DFT results

| formula | space group | case | theory | remark | result | expt. |
|---|---|---|---|---|---|---|
| AgLaO | P4/nmm | - | DFT-LDA | - | lowest optical phonon at the zone centre (negative if imaginary) 44.38 cm⁻¹ | - |
| ScZrIr2 | P4/mmm | - | DFT (r2SCAN) | - | density of states within about 0.2 eV of the Fermi level 0.506 states/eV per atom; mean Fermi velocity 4.819 10⁵ m/s; Drude plasma energy (mean over directions) 5.308 eV; Drude plasma energy (in the basal plane) 3.963 eV; Drude plasma energy (along c) 7.288 eV; resistivity times mean free path, ρλ (mean over directions) 11.81 10⁻¹⁶ Ω m² | - |
| Cd2Sn3O8 | C2/m | - | vdW-DF2 | - | mean electron effective mass 0.16 m_e | - |
| Sc₃AsS₂Se₄ | Cm | - | MACE-MPA-0+D3(BJ) (machine-learned potential) | - | volume 21.6 Å³/atom | - |
| MnP-type iridium monosilicide | Pnma | - | DFT (PBEsol) | - | bulk modulus 236 GPa | - |
| InHgPTe | R3m | +3% biaxial strain in the (10-10) plane | DFT (r2SCAN) | - | lattice constant c 22.75 Å; density 6.322 g/cm³; mean distance to the nearest neighbour 2.628 Å; shortest distance from P to its first shell of neighbours 2.516 Å; longest distance from P to its first shell of neighbours 2.649 Å; strain normal to the (10-10) plane -2.485 % | - |
| SnPt₂AgSr | I4̄m2 | - | DFT (r2SCAN) | - | formation energy -0.61 eV/atom | - |
| Hf4CN | I-4m2 | - | PET-OMAD-S (machine-learned potential) | - | bulk modulus 163 GPa | - |
| SnY₆SiC₂ | Fm3̄m | - | HISS | - | computed band gap 0.00 eV | - |
| Au₂Pt₂Mo | P3̄m1 | - | hybrid DFT (HSE06) | - | lowest optical phonon at the zone centre (negative if imaginary) 31.89 cm⁻¹ | - |
| AlTa₂ | I4/mmm | - | PET-MAD-S 1.6 (machine-learned potential) | - | formation energy -0.10 eV/atom | AlTa2 (P42/mnm): formation enthalpy -34.2 kJ/mol (298 K, Knudsen effusion mass spectrometry) |
| Ca5S4Se | I4/mmm | - | DFT-LDA | - | hole mass (harmonic mean over directions) 0.431 m_e | - |
| VAg₃S₃Se | R3m | - | LDA+U | without LO-TO splitting | highest zone-center phonon frequency 401 cm-1 | - |
| gallium (Ga) | Cmcm | at 3 GPa | hybrid DFT (HSE06) | doubtful: it relaxed to a cell whose proportions differ from the given one's by over 8% | lowest optical phonon at the zone centre (negative if imaginary) 52.12 cm⁻¹ | - |
| TlLu₃C | Pm3̄m | - | DFT (PBEsol) | - | bulk modulus 93 GPa | - |
| nadorite (PbSbO₂Cl) | - | - | DFT (r2SCAN) | - | formation energy -1.45 eV/atom | - |
| CuBa₂O₂F | R3̄m | +1% biaxial strain in the (0001) plane | RS-DDH | - | computed smallest direct gap 4.803 eV | - |
| rock-salt barium telluride | - | - | hybrid DFT (HSE06) | - | volume 43.6 Å³/atom | volume 42.62 Å³/atom (diffraction) |
| Zn₃CaSr₂ | P4/mmm | - | DFT-LDA | - | density of states within about 0.2 eV of the Fermi level 0.711 states/eV per atom | - |
| PbFe₂O₄ spinel | - | - | DFT (PBEsol) | not the ground state | lowest optical phonon at the zone centre (negative if imaginary) 93.65 cm⁻¹ | - |
| In4BiSb2Se | I-42m | - | SevenNet-0 (machine-learned potential) | - | bulk modulus 33 GPa | - |
| In2AlPSb2 | I-4m2 | - | DFT-LDA | - | shear modulus (Hill average) 28.43 GPa; Young's modulus (Hill average) 73.02 GPa; elastic constant C11 100.0 GPa; elastic constant C12 25.09 GPa; elastic constant C13 43.61 GPa | - |
| spinel magnesium orthogermanate | - | +3% uniaxial strain along [001], other dimensions held | rigid-ion Morse (force field) | - | energy relative to the unstrained cell 6.891 meV/atom; uniaxial stress, positive in tension 6.771 GPa | - |
| Ba₄Si₂Se₃S₅ | P1 | - | DFT (PBEsol) | - | transverse speed of sound in a polycrystal 1.870 km/s; elastic Debye temperature 206.6 K | - |
| Al₄SeS₅ | P1 | - | DFT (r2SCAN) | - | formation energy -1.22 eV/atom | - |
| YLaRbKTe₄ | P2/m | +1.6% biaxial strain in the (001) plane | PET-OMat-S (machine-learned potential) | - | volume 39.8 Å³/atom | - |
| ZrPdNiGe | F-43m | - | mBEEF | - | computed band gap 0.00 eV | - |
| SnPb₃STe₃ | R3m | - | PET-MAD-S 1.6 (machine-learned potential) | - | shear modulus (Hill average) 22.79 GPa; Young's modulus (Hill average) 57.89 GPa; elastic constant C11 70.63 GPa; elastic constant C12 22.76 GPa; elastic constant C13 32.43 GPa; elastic constant C33 61.07 GPa | - |
| SrP | C2/m | - | DFT (PBEsol) | - | volume 25.5 Å³/atom | SrP (P-62m): volume 28.14 Å³/atom (diffraction) |
| RuGe | Pm-3m | - | PBEsol+DMFT | - | largest lasting moment of a d shell in the paramagnet 0.000 μB; largest instantaneous moment of a d shell 1.442 μB; mass enhancement of the quasiparticles 1.090 | - |
| AlCuMg₂Se₄ | I4̄2m | - | DSH | - | computed band gap 3.62 eV | - |
| W2Mo2Si7Ge | I4mm | at 3 GPa | DFT (r2SCAN) | - | lowest optical phonon at the zone centre (negative if imaginary) 157.9 cm⁻¹ | - |